| formula | space group | case | method | volume [Å³ per atom] | lab value |
|---|---|---|---|---|---|
| Ba2CuO2Cl | P63mc | - | r2SCAN+rVV10 | 24.7 | Ba2CuO2Cl (R-3m): volume 24.99 Å³/atom (diffraction) |
| K2CuP | No. 63 | - | DFT-HSE06 | 26.6 | - |
| MgIn2Se2S2 | No. 166 | - | DFT-r2SCAN | 26.3 | - |
| HfZrAuZn | No. 129 | - | DFT-r2SCAN | 19.3 | - |
| Tb3Os | No. 86 | spin-unpolarized | DFT-r2SCAN | 26.1 | - |
| Rb2CuTaSe4 | Fddd | - | DFT-r2SCAN | 31.5 | volume 31.01 Å³/atom (diffraction) |
| Sr2CaRuO6 | P21/c | - | DFT-PBE | 13.9 | - |
| ScIn2 | No. 65 | - | DFT-r2SCAN | 22.6 | - |
| ordered Rb0.5Na0.5MnN | No. 129 | - | DFT-r2SCAN | 20.0 | - |
| Na6VO5Br | No. 216 | - | DFT-r2SCAN | 16.8 | - |
| La3RhAu4Zn | No. 38 | - | DFT-r2SCAN | 23.8 | - |
| MnFeAlO4 | No. 74 | - | r2SCAN+U | 10.3 | - |